GGA-PBEsol predicts that the CoAgCu4(1 1 0) surface (P4mm) (5.5 Å thick film) has a total magnetic moment per atom of 0.28 μ_B/atom.
r²SCAN+rVV10 predicts that the FeRh5Ga4(1 1 0) surface (P4/mmm) (8.4 Å thick film) has a total magnetic moment per atom of 0.44 μ_B/atom.
r²SCAN predicts that the Co4Ni(1 1 0) surface (I4/m) (3.9 Å thick film) has a total magnetic moment per atom of 1.68 μ_B/atom.
DFT-LDA predicts that Cu2MoCl6 (R-3) has a total magnetic moment per atom of 0.22 μ_B/atom.
r²SCAN gives the Mn2Rh3Si(0 1 0) surface (Cmmm) (12.6 Å thick film) a total magnetic moment per atom of 1.53 μ_B/atom.
rVV10+SOC predicts that ZrVSe4 (P2/m) has a total magnetic moment per atom of 0.19 μ_B/atom.
r²SCAN predicts that a (110) film of RhPt2Ni2Al5 (≈8-Å-thick layer with the outermost Pt substituted by Co, indices in the ordered crystal's lattice basis) has a total magnetic moment per atom of 0.13 μ_B/atom.
r²SCAN gives V3PO7 (R3m) a total magnetic moment per atom of 0.55 μ_B/atom.
DFT-LDA predicts that the (100) surface of Mn2Fe3 (C2/m) (5.7 Å film) has a total magnetic moment per atom of 2.35 μ_B/atom.
HSE gives the Pt2Ni3(1 1 0) surface (I4/mmm) (3.8 Å thick film) (remark: doubtful: the cells may be in different spin or electronic states, so their differences needn't come from the stated change) a total magnetic moment per atom of 0.81 μ_B/atom.
r²SCAN gives MnFe2Co3 (P4/mmm) a total magnetic moment per atom of 2.33 μ_B/atom.
HSE gives Co3Pt5 (P4/mmm) (remark: doubtful: the cells may be in different spin or electronic states, so their differences needn't come from the stated change) a total magnetic moment per atom of 0.99 μ_B/atom.
GGA-PBEsol gives the (100) surface of Fe6PtNi2 (C2/m) (10.5 Å film) a total magnetic moment per atom of 2.03 μ_B/atom.
r²SCAN predicts that the RhNiCu2(0 1 0) surface (C2/m) (7.7 Å thick film) has a total magnetic moment per atom of 0.34 μ_B/atom.
DFT-LDA predicts that TiMnSb (Pnma) (remark: doubtful) has a total magnetic moment per atom of 0.70 μ_B/atom.
GGA-PBEsol gives Ti3Co3RuAl (C2221) a total magnetic moment per atom of 0.21 μ_B/atom.
HSE12s predicts that MnPt3Cu (Cmcm) (remark: not the ground state) has a total magnetic moment per atom of 0.98 μ_B/atom.
GGA-PBEsol predicts that the NdY3S6(1 0 0) surface (P2_1/m) (10.3 Å thick film) has a total magnetic moment per atom of 0.30 μ_B/atom.
PBEsol+SOC gives the (100) surface of UPS (P4/nmm) (9.3 Å film) (remark: doubtful) a total magnetic moment per atom of 0.51 μ_B/atom.
r²SCAN gives GdAgGe (P-62m) a total magnetic moment per atom of 2.35 μ_B/atom.
HSE predicts that the (10-10) surface of Sc2Fe3Cu (P63/mmc) (12.5 Å film) has a total magnetic moment per atom of 1.11 μ_B/atom.
WC gives the Co3Ag2Al(1 0 0) surface (C2/m) (8.1 Å thick film) a total magnetic moment per atom of 0.78 μ_B/atom.
HSE predicts that the Cs2NaMnH6(11-20) surface (P-3m1) (9.3 Å thick film) has a total magnetic moment per atom of 0.20 μ_B/atom.
r²SCAN+D3(BJ) gives Hf2VTe6 (C2/m) a total magnetic moment per atom of 0.20 μ_B/atom.
GGA-PBEsol predicts that the Fe2RhAu(1 0 0) surface (I4/mmm) (7.6 Å thick film) has a total magnetic moment per atom of 1.70 μ_B/atom.
DFT-LDA gives the UCuSb2(1 0 1) surface (P4/nmm) (3.9 Å thick film) a total magnetic moment per atom of 0.66 μ_B/atom.
HSE predicts that Nb2Fe (I4/mmm) has a total magnetic moment per atom of 0.27 μ_B/atom.
GGA-PBEsol gives the (010) surface of Fe3Ni (Immm) (9.8 Å film) a total magnetic moment per atom of 2.20 μ_B/atom.
HSE gives Co2FeGe (Pm-3m) a total magnetic moment per atom of 1.50 μ_B/atom. As measured, Co2FeGe (Fm-3m) has a saturation moment per atom of 1.42 μB (polycrystal, saturation magnetisation at 5 K).
DFT-LDA predicts that a sheet of Mn2Ga2Se5 (P-3m1) (number of layers: 2) (remark: not the ground state) has a total magnetic moment per atom of 1.05 μ_B/atom.
AM05 predicts that Co4Pt5Ni (P4/mmm) has a total magnetic moment per atom of 1.00 μ_B/atom.
SCAN+rVV10 gives the (110) surface of TaFe (Pm-3m) (10.7 Å film) a total magnetic moment per atom of 0.40 μ_B/atom.